Computed values

cubic strontium nitrate (Sr(NO3)2) (space group Pa-3) / RPBE / aggregate shear modulus: 6.53 GPa / Young's modulus (isotropic average): 17.4 GPa / isotropic Poisson's ratio: 0.331 / elastic stiffness constant C11: 24.0 GPa / elastic stiffness constant C12: 13.7 GPa / elastic stiffness constant C13: 13.7 GPa [expt.: shear modulus 13.8 GPa (298 K, Hill average of single-crystal elastic constants), Young's modulus 36 GPa (298 K, Hill average of single-crystal elastic constants), Poisson's ratio 0.347 (293 K, Hill average of single-crystal elastic constants), C11 42.55 GPa (cubic, single crystal, 293 K), C12 29.21 GPa (293 K, ultrasonic)]
gamma'-molybdenum monocarbide / revPBE+D3 / aggregate shear modulus: 147 GPa / Young's modulus (isotropic average): 387 GPa / isotropic Poisson's ratio: 0.319 / elastic stiffness constant C11: 530 GPa / elastic stiffness constant C12: 175 GPa / elastic stiffness constant C13: 337 GPa [expt.: MoC (phase not stated): Poisson's ratio 0.2038 (298 K, sample density 7.60 g/cm3, not fully dense)]
wurtzite InN (space group P63mc) / optB86b-vdW / aggregate shear modulus: 52.1 GPa / Young's modulus (isotropic average): 138 GPa / isotropic Poisson's ratio: 0.322 / elastic stiffness constant C11: 205 GPa / elastic stiffness constant C12: 101 GPa / elastic stiffness constant C13: 83.2 GPa [expt.: C12 104 GPa (298 K); InN (P63mc): C11 225 GPa (film, grazing-incidence inelastic x-ray scattering), C13 108 GPa (film, grazing-incidence inelastic x-ray scattering)]
Tb3Fe5O12 garnet / vdW-DF3-opt2 / aggregate shear modulus: 69.6 GPa / Young's modulus (isotropic average): 182 GPa / isotropic Poisson's ratio: 0.310 / elastic stiffness constant C11: 254 GPa / elastic stiffness constant C12: 112 GPa / elastic stiffness constant C13: 112 GPa